First-principles data

1. BaCa3Zn4Ge4 (C2/m): PET-OMat-S (machine-learned potential) volume 23.7 Å³ per atom
2. orthorhombic AlN4Sc2Y (Cmmm), +1.2% biaxial strain in the (010) plane: rSCAN energy relative to the unstrained cell 3.438 meV/atom, mean in-plane stress, positive in tension 3.963 GPa
3. monoclinic Cd2PbSe2Te2Zn (Cm): PBEsol mean electron effective mass 0.19 electron masses
4. Ga5AlAs4Sb2 (Pmm2): LDA (remark: doubtful: it includes the strain energy of another functional's geometry) formation energy -0.25 eV per atom
5. cubic AlCoCuTi (F-43m), on the lattice of TiIrCoAl: r2SCAN calculated band gap 0.00 eV
6. SrNi3Si2 (P6/mmm): HSE06 (remark: doubtful: it includes the strain energy of another functional's geometry) formation energy -0.49 eV per atom
7. monoclinic AuBrClINa4 (P2/m), +1.6% uniaxial strain along [001]: LDA energy relative to the unstrained cell 0.507 meV/atom, uniaxial stress, positive in tension 0.416 GPa
8. orthorhombic AuLaPbSeTe2 (Cmcm): HSE06 lowest optical phonon at the zone centre (negative if imaginary) -30.93 cm⁻¹
9. monoclinic Ca2V2O7 (calcium pyrovanadate) (C2/m): LDA (remark: doubtful: it includes the strain energy of another functional's geometry) formation energy -3.07 eV per atom [experiment: Ca2V2O7 (P-1): formation enthalpy = -3083 kJ/mol (298 K, Kubaschewski's thermochemical tables)]
10. Ni4ZnCuAl2 (Cmmm): PBEsol density 7.611 g/cm³, mean distance to the nearest neighbour 2.479 Å, lattice constant a 5.282 Å, lattice constant b 6.534 Å, lattice constant c 5.281 Å, mean distance from the Ni site to its 12 nearest neighbours 2.534 Å
11. SrMg3Ge2 (Pn-3m): PBEsol transverse speed of sound in a polycrystal 2.233 km/s, elastic Debye temperature 251.7 K
12. orthorhombic Al5AsNP3 (Imm2): GFN1-xTB (tight binding) (remark: without LO-TO splitting) highest zone-center phonon frequency 438 cm⁻¹
13. rhombohedral Al3VZr2 (R-3m): AM05 (remark: doubtful: it includes the strain energy of another functional's geometry) formation energy -0.41 eV per atom
14. MoAl (Pm-3m): HSE06 formation energy 0.19 eV per atom
15. trigonal PtS2SnTe2 (P3m1): optPBE-vdW formation energy -0.40 eV per atom
16. vacancy-ordered double perovskite cesium hexachlorostannate (Fm-3m): HSE06 calculated smallest direct gap 4.068 eV [experiment: band gap = 3.9 eV (vacancy-ordered double perovskite)]